Calculations on CsGe₄Te₄Ti₄ (Cmmm, #65) with r²SCAN yield a density of 5.54 g/cm³, an energy above competing phases of 12 meV/atom, a cohesive energy of 4.12 eV/atom and a states at Fermi level of 0.37 per eV per atom.
Calculations on F₃Ge₅Li₁₃Ni₆O₂₁ (Cm, #8) with a learned potential, Reuss's bound at 300 K, on a structure that the potential relaxed and DFT didn't yield a Reuss bulk modulus at 300 K by a learned potential of 121.9 GPa.
Calculations on LiNi₃O₄ (Pm-3m, #221) with r2SCAN+U yield a shear modulus of 105 GPa and a Young's modulus of 268 GPa.
Calculations on AgBiCaTe₃ (P3m1, #156) with r2SCAN+rVV10 yield a computed least direct gap of 1.02 eV.
With r2SCAN+rVV10, we obtain for chalcopyrite beryllium silicon nitride a volume of 8.3 Å³/atom. As measured, BeSiN2 (Pna21) has a volume of 8.36 Å³/atom (diffraction).
Calculations on the (001) surface of CdZnP4 (Cc) with r²SCAN yield a surface energy of 0.47 J/m2.
With r²SCAN, we obtain for Sc4RuGa3 (P4/mmm) a phonon-limited resistivity at 300 K along the best direction of 20.38 μΩ cm.
Calculations on zircon-type YAsO4 (I41/amd) (temperature: 300) with r²SCAN yield a lattice thermal conductivity along c at 300 K by the Boltzmann equation in r2SCAN of 18.04 W/(m K) and a ratio of the lattice thermal conductivity to the linear expansion at 300 K in r2SCAN of 3.54 MW/m.
Calculations on AsBeInTe (P3m1, #156) with r2SCAN+rVV10 yield a computed band gap of 0.72 eV.
Calculations on BCoLaN (P4/nmm, #129) with r²SCAN yield a magnetic moment of 0.00 μB/atom.
With r2SCAN+rVV10, we obtain for Ge₅Te₆ (R-3m, #166) a volume of 27.0 Å³/atom.
With r²SCAN, we obtain for AsSn₂Te (R-3m, #166) a magnetic moment of 0.00 μB/atom.
Calculations on AcBaGaO₆Ti (F-43m, #216) with r2SCANh yield a formation energy of -3.21 eV/atom.
Calculations on Cs2CuAuO2 (P42/mnm) (temperature: 300) with Boltzmann equation in r2SCAN+U yield a mean lattice thermal conductivity in r2SCAN+U at 300 K of 1.08 W/(m K), a lattice thermal conductivity in its worst direction at 300 K by the Boltzmann equation in r2SCAN+U of 1.03 W/(m K), a ratio of the best direction's lattice thermal conductivity to the worst's at 300 K by the Boltzmann equation in r2SCAN+U of 1.16, a mean width of the phonons, as a share of their frequency, at 300 K by the Boltzmann equation in r2SCAN+U of 3.90 % and a share of the lattice thermal conductivity that is tunnelling between modes at 300 K by the Boltzmann equation in r2SCAN+U of 15.00 %.
Calculations on the (110) surface plane of Ag₂In₂Se₃Te (C2, #5) with r2SCAN+rVV10 yield a surface energy of 0.44 J/m2.
Calculations on AlCu₂Zn (P4/mmm, #123) with r²SCAN yield a resistivity at 300 K of a square wire 8 nm wide in r2SCAN of 14.2 μΩ cm.